Hg2PbSeTe2 in I4/mmm; MACE-MPA-0 (machine-learned potential); cell volume per atom: 30.1 Å³ per atom
O7Sr2Ta2 in Cmc21, +2% biaxial strain in the (001) plane; SevenNet-l3i5 (machine-learned potential); cell volume per atom: 14.8 Å³ per atom [measured: unstrained O7Sr2Ta2 (Cmc21): volume = 13.84 Å³/atom (diffraction)]